Computed values

Compound, Space group, Case, Functional, Remark, Result, experiment
Ge1 Se6 Sn2, -, "sheet, ε_biax = +6% in plane", HSE06@PBE, "doubtful: the k-points may have missed a band edge, or a crossing of bands", theoretical minimum direct band gap 1.466 eV, -
Ge6 Mn3 Nb3 Y1, "P6mm, no. 183", -, DFT-r2SCAN, doubtful, heat of formation -0.3 eV per atom, -
MoCu, R-3m, -, DFT (LDA), doubtful: it includes the strain energy of another functional's geometry, heat of formation 0.3 eV per atom, -
MgZn, P-6m2, -, DFT-r2SCAN, -, D(E) averaged from about 0.2 eV below to about 0.2 eV above E_F 0.285 states/eV per atom; average Fermi velocity 11.68 10⁵ m/s, -
Cu2 In1 Ni1, "F-43m, no. 216", -, DFT-PBE, -, D(E) averaged from about 0.2 eV below to about 0.2 eV above E_F 0.434 states/eV per atom; average Fermi velocity 8.066 10⁵ m/s; elastic constant C11 125.7 GPa; elastic constant C12 126.3 GPa; elastic constant C44 68.52 GPa, -
La3InC, Pm-3m, -, DFT-PBEsol, -, mass density 6.538 g/cm^3; average distance from each atom to its closest neighbor 2.798 angstrom; a 5.168 angstrom; La-site bond length averaged over the 2 nearest neighbours 2.584 angstrom, a = 5.2 Å (powder X-ray diffraction)
alpha-quartz silicon dioxide, "P3_221, no. 154", (0001) in-plane biaxial strain of +1%, DFT-r2SCAN, doubtful, hole conductivity effective mass (directional harmonic mean) 3.257 mₑ, -
Bi2Te3, R-3m, -, r²SCAN+D4, -, electron effective mass m* 0.13 mₑ, "electron mass 0.58 m_e (tetradymite, density-of-states)"
P2 S3 Zr3, "P-62m, no. 189", "uniaxial strain ∥ [0001]: -1.5%, transverse dimensions constant", DFT-PBEsol, -, D(E) averaged from about 0.2 eV below to about 0.2 eV above E_F 0.190 states/eV per atom; total energy per atom referenced to zero strain 2.292 meV atom⁻¹; uniaxial stress σ (positive in tension) -2.262 GPa, -
Ga3Al3As2Sb4, Cm, -1.6% biaxial strain in the (100) plane, DFT-r2SCAN, -, average volume per atom 26 Å³ per atom, -
C4 Hf1 Zr3, "Pm-3m, no. 221", "under biaxial strain of +2.4% in the (110) plane, other dimensions fixed", PET-OMat-S (machine-learned potential), -, total energy per atom referenced to zero strain 24.11 meV atom⁻¹; average in-plane stress (tensile positive) 11.55 GPa, -
O3 Sc1 Ti1, "R-3c, no. 167", with the lattice vectors of ScYO3, DFT-PBE, -, magnetic moment 0.2 μB/atom, -